Simulation summary

[PBE] C54 TiSi2 (Fddd): unit-cell parameter a = 4.803 Å, b = 8.264 Å, length of lattice vector c = 8.567 Å, density = 4.064 g/cc, mean distance to the closest neighbouring atom = 2.542 Å, minimum atomic pair distance r_min = 2.534 Å; vs expt.: a = 4.8, b = 8.27, c = 8.55 Å (quoted from Rosenkranz and Frommeyer, on the paper's own axes), density 4 g/cm³ (300 K)
[PBEsol] NiZnGa2 (#164): unit-cell parameter a = 3.860 Å, length of lattice vector c = 4.799 Å, density = 7.065 g/cc, mean distance to the closest neighbouring atom = 2.406 Å, minimum atomic pair distance r_min = 2.400 Å
[PBE] LaSO (Cmce): unit-cell parameter a = 13.34 Å, b = 5.958 Å, length of lattice vector c = 5.953 Å, density = 5.250 g/cc, mean distance to the closest neighbouring atom = 2.304 Å, minimum atomic pair distance r_min = 2.119 Å; vs expt.: a = 13.215, b = 5.943, c = 5.938 Å (diffraction, on the paper's own axes)
[PBEsol] magnetite (Fe3O4), substitutional Co on the Fe site (Co_Fe) (4-fold site), 1 of 12 replaced: unit-cell parameter a = 8.244 Å, mean distance between the dopant and its 4 nearest neighbours = 1.848 Å, volumetric strain based on volume per atom = -0.826 %
[r2SCAN] YAl4N5 (#12), substitutional Zr on the Al site (Zr_Al) (6-fold site), 1 of 24 replaced: unit-cell parameter a = 9.828 Å, b = 2.969 Å, length of lattice vector c = 7.673 Å, mean distance between the dopant and its 6 nearest neighbours = 2.198 Å, volumetric strain based on volume per atom = 1.784 %
[r2SCAN] TiSnS2Se2, ultrathin sheet: unit-cell parameter a = 3.614 Å, b = 6.428 Å, thickness excluding van der Waals radii = 2.965 Å
[PBE] In2PN (#115), substitutional Ge on the P site (Ge_P), 1 of 8 replaced: unit-cell parameter a = 3.873 Å, length of lattice vector c = 5.604 Å, mean distance between the dopant and its 4 nearest neighbours = 2.591 Å, volumetric strain based on volume per atom = 0.906 %
[PBE] MgCd2ZnTe4 (#1): unit-cell parameter a = 4.578 Å, b = 7.933 Å, length of lattice vector c = 7.955 Å
[PBE] calcite-type FeBO3 (#167): unit-cell parameter a = 4.660 Å, length of lattice vector c = 14.62 Å; vs expt.: a = 4.626, c = 14.496 Å (calcite structure)
[PBEsol] ordered PdGe0.5Si0.5 (#31): unit-cell parameter a = 3.492 Å, b = 5.661 Å, length of lattice vector c = 6.144 Å, density = 8.572 g/cc, mean distance to the closest neighbouring atom = 2.460 Å, minimum atomic pair distance r_min = 2.422 Å
[PBEsol] MgZnO2 (P3m1), Fe substituting for Zn (site 2 of 3), 11.1% Fe: unit-cell parameter a = 3.231 Å, length of lattice vector c = 15.79 Å, mean distance between the dopant and its 4 nearest neighbours = 1.944 Å, volumetric strain based on volume per atom = 0.346 %
[PBE] ordered NaCl0.75Br0.25 (#71), (100) biaxial strain, ε∥ = -0.75%: unit-cell parameter a = 5.738 Å, b = 5.803 Å, length of lattice vector c = 11.45 Å
[PBE] AlGaN2 (P3m1): unit-cell parameter a = 3.172 Å, length of lattice vector c = 5.143 Å
[PBEsol] Mg7Ge7CN13 (#146): unit-cell parameter a = 7.903 Å, length of lattice vector c = 14.88 Å
[r2SCAN] Ti2Ga (#194): unit-cell parameter a = 4.503 Å, length of lattice vector c = 5.453 Å; vs expt.: a = 4.514 Å (B8_2 (Ni2In type))
[r2SCAN+D3(BJ)] ordered MoS1.75Se0.25 (#8), substitutional Cr on the Mo site (Cr_Mo) (site 1 of 4), with 25% chromium (remark: doubtful): unit-cell parameter a = 25.33 Å, b = 3.157 Å, length of lattice vector c = 5.463 Å, mean distance between the dopant and its 6 nearest neighbours = 2.319 Å, volumetric strain based on volume per atom = -2.255 %
[PBEsol] Al2NP (#156), substitutional Se on the P site (Se_P), 1 of 9 replaced: unit-cell parameter a = 3.471 Å, length of lattice vector c = 5.801 Å, mean distance between the dopant and its 4 nearest neighbours = 2.407 Å, volumetric strain based on volume per atom = 1.284 %
[rev-vdW-DF2] FeS (P4/nmm), Sb substituting for S, 6.25% Sb: unit-cell parameter a = 3.576 Å, length of lattice vector c = 5.116 Å, mean distance between the dopant and its 4 nearest neighbours = 2.509 Å, volumetric strain based on volume per atom = 3.113 %
[r2SCAN] ordered InP0.8As0.2 (#8): unit-cell parameter a = 13.94 Å, b = 4.205 Å, length of lattice vector c = 10.30 Å
[r2SCAN] Zr3Ta4C7 (C2/m), P substituting for C (next to 6 Ta), 14.3% P: unit-cell parameter a = 14.39 Å, b = 3.271 Å, length of lattice vector c = 8.093 Å, mean distance between the dopant and its 6 nearest neighbours = 2.489 Å, volumetric strain based on volume per atom = 6.266 %
[PBE] willemite-II Si3N4 (#220), substitutional Al on the Si site (Al_Si), with 16.7% aluminum: unit-cell parameter a = 6.576 Å, mean distance between the dopant and its 4 nearest neighbours = 1.853 Å, volumetric strain based on volume per atom = 3.176 %
[PBEsol] Ge5C (#119): unit-cell parameter a = 3.747 Å, length of lattice vector c = 16.15 Å
[PBE+D3(BJ)] Mo3VS8 (P-6m2), Br substituting for S (site 2 of 4), 4.17% Br: unit-cell parameter a = 3.150 Å, length of lattice vector c = 24.06 Å, mean distance between the dopant and its 3 nearest neighbours = 2.529 Å, volumetric strain based on volume per atom = 0.983 %
[r2SCAN] InGa2Al2N5 (R3m): unit-cell parameter a = 3.210 Å, length of lattice vector c = 39.72 Å